Computed values

* dhcp palladium: PBEsol lowest optical phonon at the zone centre (negative if imaginary) 57.10 cm⁻¹
* scheelite calcium tungstate, under biaxial strain of +1.5% in the (001) plane, other dimensions fixed: PBEsol lowest optical phonon at the zone centre (negative if imaginary) 81.62 cm⁻¹, mean electronic relative permittivity 3.845, long-wavelength refractive index (mean over directions) 1.961, birefringence (extraordinary less ordinary index) 0.017 [measured: unstrained CaWO4 (scheelite, I41/a): electronic permittivity 3.75 (along c), refractive index 1.92 (at 589 nm, mean index), size of the birefringence 0.016 (single crystal, at 589 nm)]
* CaIr2Ge2 (I4/mmm): PBEsol lowest optical phonon at the zone centre (negative if imaginary) 116.3 cm⁻¹
* BaMgCu2 (R-3m), on the lattice of BaMgAu2: PBEsol density of states within about 0.2 eV of the Fermi level 0.555 states/eV per atom, mean Fermi velocity 5.467 10⁵ m/s, Drude plasma energy (mean over directions) 4.578 eV, Drude plasma energy (in the basal plane) 5.124 eV, Drude plasma energy (along c) 3.218 eV, resistivity times mean free path, ρλ (mean over directions) 15.31 10⁻¹⁶ Ω m²
* lanthanum iridium boride LaIr3B2 (P6/mmm): PET-OMat-S (machine-learned potential) volume 14 Å³ per atom [measured: volume 13.82 Å³/atom (diffraction)]
* strontium hafnium sulfide Sr2HfS4 (I4/mmm): MACE-MPA-0 (machine-learned potential) bulk modulus 65 GPa
* intermetallic Mg3TiAg4 (P4/mmm): HSE06 theoretical band gap 0.0 eV
* AgHS (Aem2), under biaxial strain of +1.5% in the (100) plane, other dimensions fixed: GW (G0W0 from PBEsol) theoretical band gap 3.2 eV
* iron copper sulfide FeCu4S4 (I-42m): r²SCAN+rVV10 formation energy -0.4 eV per atom
* molybdenum aluminum silicide Mo3Al2Si4 (C2): r2SCAN electron-phonon coupling constant λ 0.406, electrons' mean free path at 300 K 4.887 nm
* Sc2BaSnO6 (R3): PBEsol formation energy -2.9 eV per atom
* zirconium tin platinum sulfide ZrSnPtS6 (Cm): DD-r²SCANH+SOC theoretical smallest direct gap 2.201 eV
* bismuth indium sulfide BiInS3 (P2_1/m): DD-RSH-CAM theoretical smallest direct gap 2.442 eV [measured: BiInS3 (Pnma): band gap 1.3 eV (film, 500 nm, optical absorption)]
* Nb3Pt4 (I4/mmm): PBEsol lowest optical phonon at the zone centre (negative if imaginary) 61.64 cm⁻¹
* Mn2N (Pnnm): PBEsol (remark: without LO-TO splitting) highest zone-center phonon frequency 580 cm⁻¹
* titanium rhodium carbide Ti2RhC (P6_3/mmc): r2SCAN density of states within about 0.2 eV of the Fermi level 0.468 states/eV per atom
* scandium thiophosphate (P-1): r²SCAN+D3(BJ) volume 22 Å³ per atom
* AlBr2I (P-1): r²SCAN+D3(BJ) theoretical band gap 4.2 eV
* calcium gold phosphide Ca2AuP (Fm-3m), cell parameters taken from Ba2AuP: WC (remark: doubtful: the gap is so narrow that the bands may be crossed or inverted) theoretical smallest direct gap 0.138 eV
* intermetallic CrMo3Ru2 (R-3m), (11-20) biaxial strain, ε = -2.4%: HISS density of states within about 0.2 eV of the Fermi level 0.465 states/eV per atom, energy relative to the unstrained cell 26.52 meV/atom, mean in-plane stress, positive in tension -12.83 GPa
* LaNiGe2Si (I4mm): r²SCAN+rVV10 resistivity times mean free path, ρλ (along c) 46.89 10⁻¹⁶ Ω m²
* silver copper aluminum selenide AgCuAl2Se4 (I-42m): r²SCAN+rVV10 mean electron effective mass 0.15 electron masses
* silica (C222_1), [100]–[010] shear strain: +3.6%: r2SCAN (remark: without LO-TO splitting) highest zone-center phonon frequency 1256 cm⁻¹ [measured: unstrained SiO2 (rutile (stishovite), P42/mnm): highest zone-centre phonon 967 cm⁻¹ (Raman scattering)]
* TaBiV2O10 (Amm2), on the lattice of TaNbV2O10: PBEsol+U (remark: doubtful) mean electronic relative permittivity 6.160, long-wavelength refractive index (mean over directions) 2.482